GGA-PBE run on vanadium mononitride (R-3m) finished: bulk modulus = 327 GPa [measured: VN (Fm-3m): bulk modulus = 267.7 GPa (film, from elastic constants measured by line-focus acoustic microscopy)]
r2SCAN+rVV10 run on RbNaPb2Se3 (P-1) finished: density ρ = 5.69 g/cc, atomisation energy per atom = 3.23 eV atom⁻¹
r2SCAN+rVV10 run on RbK2As7 (P-1) finished: density ρ = 3.51 g/cc, atomisation energy per atom = 2.84 eV atom⁻¹
r2SCAN+rVV10 run on BaCa2As2 (P-3m1) finished: magnetic moment per atom = 0.00 μB per atom
r²SCAN run on ScMgAg (I4mm) finished: magnetic moment per atom = 0.00 μB per atom
r²SCAN run on Gd₆CoCuIn (Immm) finished: V/N = 27.0 Å³ per atom
r²SCAN run on Y₂Pt₃Sn₃ (P6₃/mcm), non-spin-polarized finished: density ρ = 10.23 g/cc, atomisation energy per atom = 5.27 eV atom⁻¹, Fermi-level density of states = 0.366 per eV per atom
GGA-PBEsol run on K2AlNbO5 (P-6m2) finished: E_form = -2.56 eV atom⁻¹
r²SCAN run on Ir₃As₂P₄ (P2₁/c) finished: calculated smallest direct gap = 1.41 eV
HSE06+D3 run on Na₂Hg₂Te₃ (I2₁3) finished: V/N = 33.4 Å³ per atom
GGA-PBE run on CeNi₂Pt₃ (P6/mmm) finished: modulus of rigidity (G) = 78.3 GPa, modulus of elasticity = 204 GPa
a test of r2SCAN's magnetic order (no splitting calculated) run on strontium copper tungstate (I4/m) finished: HSE06 mean altermagnetic band splitting = 0.000 eV
r2SCAN+rVV10 run on TlAlCrF₇ (Cmcm) finished: bulk modulus = 54 GPa
r2SCAN+U run on RbCrF₅ (P4/m) finished: calculated smallest direct gap = 1.63 eV
r2SCAN+U run on KNaNi₂O₄ (P-1) finished: V/N = 10.9 Å³ per atom
r2SCAN+rVV10 run on Bi₂VO₅ (I4mm) finished: density ρ = 8.26 g/cc, signed distance to the hull of all other phases (positive above) = 81 meV/atom, atomisation energy per atom = 4.87 eV atom⁻¹
r2SCAN+rVV10 run on CaNiSi (P4/nmm) finished: density ρ = 3.87 g/cc, signed distance to the hull of all other phases (positive above) = 12 meV/atom, atomisation energy per atom = 4.56 eV atom⁻¹, Fermi-level density of states = 0.64 per eV per atom
r²SCAN run on ScNiSi₂ (Cmcm) finished: V/N = 14.7 Å³ per atom
r²SCAN run on PbBi₂Se₄ (R-3m) finished: E_form = -0.50 eV atom⁻¹
PBEsol+DMFT at 600 K with a fixed double counting run on 1T-vanadium ditelluride (P-3m1), double counting: fixed, kelvin: 600 finished: magnetic-ion PDOS normalized to the total DOS at the poorer DMFT gap edge (0 when the gap is absent or determined by a wide band) = 0.0 %
r²SCAN run on Li₃Pd₂Ag₄Al₃ (I4/mmm) finished: magnetic moment per atom = 0.00 μB per atom
GGA-PBE run on V₄FeP₃ (P6₃22) finished: largest site-resolved magnetic moment = 1.39 Bohr magnetons, saturation magnetic polarisation J_s = 0.00 T, abs((N_↑ − N_↓)/(N_↑ + N_↓)) at E_F = 0.0 %, energy advantage of parallel spin alignment over the best alternative arrangement = -9 meV per magnetic atom
HSE06 run on Ac₄Te₅S (P2₁/m) finished: calculated smallest direct gap = 1.08 eV
PBEsol+DMFT at 600 K with a fixed double counting, paramagnetic run on CaFeSi (P4/nmm), double counting: fixed, kelvin: 600 finished: DMFT bandgap E_g in the PM phase = 0.0 eV, m*/m_band (DMFT) = 1.8, γ per formula unit (DMFT) = 11.8 mJ/(mol K²), max. long-lived local moment m_z (DMFT, PM phase) = 0.8 Bohr magnetons, largest instantaneous local magnetic moment along one axis from DMFT = 1.93 Bohr magnetons